How well do first-principles methods describe Y3Au4 (R-3)?

Lattice constant a: lab: 13.366 Å (296 K, X-ray diffraction) | calculated: DFT-r2SCAN 13.42 Å
Lattice constant c: lab: 5.964 Å (296 K, X-ray diffraction) | calculated: DFT-r2SCAN 6.016 Å